Computed values

[SG4] BaCu2O2 (I41/amd): mean atomic volume = 16 Å³ per atom; vs lab value: volume 16.48 Å³/atom (diffraction)
[r2SCAN+SOC] Ti4NbRu5 (P4/mmm) (remark: doubtful: it includes the strain energy of another functional's geometry): ΔEf = -0.7 eV/atom
[r2SCAN] triclinic Ni12 P5 (P-1), neutral vacancy on the Ni sublattice (12-fold site), 34-atom supercell: density of states within about 0.4 eV of the Fermi energy = 0.529 states/eV per atom
[r2SCAN] Zn3P2O8 (P-1): hole effective mass (harmonic mean over directions) = 1.715 m0, median of the energy distribution of optical transitions = 12.11 eV
[vdW-DF2] SrHF (P4/nmm): theoretical largest gap near EF = 3.033 eV, theoretical E_LUMO − E_HOMO = 3.033 eV
[r2SCAN+rVV10] In7GaTe2Se6 (P3m1), neutral In vacancy (site 6 of 7), 48-atom cell (remark: doubtful): total magnetization of the cell = 0.333 μB, maximum site-projected spin moment = 0.024 μB
[PET-OMat-S (machine-learned potential)] orthorhombic Li5 Y3 (Amm2): ΔEf = 0.2 eV/atom
[r2SCAN+rVV10] Ti5Pt4NiGe5 (Cm), neutral Ge vacancy (site 2 of 5), 45-atom cell: total magnetization of the cell = 2 μB, maximum site-projected spin moment = 0.270 μB
[vdW-DF-cx] Sr3Zn8Ga3 (P-1), neutral Zn vacancy (8-fold site), 28-atom cell, from the pure elements (remark: doubtful: it includes the strain energy of another functional's geometry): defect formation energy = 1.1 eV
[HSE06] orthorhombic Si1 Sn1 (0 0 1) surface (Fmmm), hydrogen-terminated film, 5.5 Å thick: theoretical energy band gap = 1.4 eV
[LDA] NaCl-type TmAs (1 1 0) surface, 6.1-Å-thick slab (remark: doubtful: it includes the strain energy of another functional's geometry): E_surf = 1.4 J m⁻²
[HSE06] wolframite InTaO4 (P2/c), Y substituting for Ta, 1 in 4: theoretical largest gap near EF = 3.301 eV, theoretical E_LUMO − E_HOMO = 1.583 eV, total magnetization of the cell = 2 μB, maximum site-projected spin moment = 0.738 μB
[HSE12] Mg3Sc3CuGe2 (P31m), Pb substituting for Ge, 1 in 6: density of states within about 0.4 eV of the Fermi energy = 0.268 states/eV per atom
[TM] tetragonal La2 Mn1 Pt9 (P4/mmm): density of states within about 0.4 eV of the Fermi energy = 0.683 states/eV per atom, spin polarization P close to the Fermi level = 9.71 %, maximum site-projected spin moment = 3.910 μB
[r2SCAN+SOC] monoclinic Al2 Y3 Zn9 (C2/m), neutral vacancy on the Y sublattice (17-fold site), relative to the pure elements, supercell of 28 atoms (remark: doubtful: it includes the strain energy of another functional's geometry): defect formation energy = 3.5 eV
[r2SCAN] cubic Al1 Co1 Ni1 Ta1 (F-43m): ΔEf = -0.4 eV/atom